formula & symmetry & system & method & volume [A^3/atom] & experimental value \\
\hline
orthorhombic TiPdSi2 & Pmn21 & - & MACE-MPA-0 (machine-learned potential) & 14.2 & - \\
MnB2 & P6/mmm & +3% biaxial strain in the (0001) plane & AM05 & 7.7 & unstrained MnB2 (P6/mmm): volume 7.93 Å³/atom (diffraction) \\
orthorhombic Ag6GaSb & Pmm2 & -0.75% uniaxial strain along [100] & PBEsol & 17.5 & - \\
trigonal MgCd3Zn4O8 & P3m1 & - & PBEsol & 13.4 & - \\